Measurements on Mg0.2Zn0.8O (alloy, Fm-3m) find a smallest direct gap of 4.73 eV (film, abstract says band gap). When ordered Mg₀.₂Zn₀.₈O (R-3m) (-0.5% (0001) biaxial strain) is calculated with DFT (LDA), the calculated minimum direct energy gap is 1.314 eV.
We ran RPBE on InLaSrO₄ (I4mm) and found that its calculated minimum direct energy gap is 3.465 eV.